DFT results

| Compound | Space group | System | Method | Result | experimental value |
|---|---|---|---|---|---|
| tetragonal Mg₄Ni₃In | P4/mmm | - | SCAN+rVV10 | calculated band gap 0.00 eV | - |
| orthorhombic Ag₃AsS₄ (silver thioarsenate) | Pmn2₁ | pressure: 1 GPa | HSE06 hybrid DFT | lattice constant a 7.834 Å; lattice constant b 6.956 Å; lattice constant c 6.616 Å; density 4.853 g/cm³; mean distance to the nearest neighbour 2.308 Å; shortest distance from As to its first shell of neighbours 2.168 Å | Ag3AsS4 (Pmn21): a = 7.801, b = 6.973, c = 6.567 Å (diffraction, on the paper's own axes) |